Task: estimate the HSE06 result for the (11-20) surface of CaHgO2 (P63/mmc) (7.1 Å film).
Answer: calculated band gap 3.81 eV

Q: What does rev-vdW-DF2 give for the (001) surface of Pt4In (Imma) (13.9 Å film)?
A: The calculated band gap is 0.00 eV.

Q: What does rSCAN give for ZrW<sub>2</sub>O<sub>8</sub> (zirconium tungsten oxide) (C2/m)?
A: The calculated band gap is 3.31 eV.
In the lab, ZrW2O8 (P213) shows a band gap of 4.0 eV.

Task: estimate the HSEsol result for the (001) surface plane of Ca-Au-Zn compound CaAuZn<sub>2</sub> (Cmcm) (10.2 Å thick film).
Answer: calculated band gap 0.00 eV

Q: What does HSE06 give for the (11-20) surface of Mg2HgZnS4 (P3m1) (8.0 Å film)?
A: The calculated band gap is 3.06 eV.

Task: estimate the HSE06 result for the (11-20) surface plane of MgSn<sub>4</sub>Te<sub>5</sub> (magnesium tin telluride) (R-3m) (8.8 Å thick film).
Answer: calculated band gap 1.37 eV

Q: What does r²SCAN give for the (100) surface of CeAu4Zn2 (I4/mmm, No. 139) (10.4 Å thick)?
A: The calculated band gap is 0.00 eV.

Q: What does HSE06 give for Ba<sub>4</sub>Ca<sub>5</sub>Se<sub>3</sub>Te<sub>6</sub> (C2)?
A: The calculated band gap is 2.33 eV.

Task: estimate the HSE06 result for LiGaSe<sub>2</sub> (lithium gallium selenide) (P-4m2).
Answer: calculated band gap 2.31 eV
In the lab, LiGaSe2 (Pna21) shows a band gap of 3.13 eV (295 K, optical transmittance).

Task: estimate the r²SCAN result for Ag2CdSnS3Se (Cm).
Answer: calculated band gap 0.49 eV

Task: estimate the PBEsol result for the (010) surface plane of SrCuBiS<sub>3</sub> (strontium copper bismuth sulfide) (P2<sub>1</sub>/m) (5.9 Å thick film).
Answer: calculated band gap 0.73 eV

Task: estimate the HSE12s result for KNaLaNbO5 (P4/nmm).
Answer: calculated band gap 5.28 eV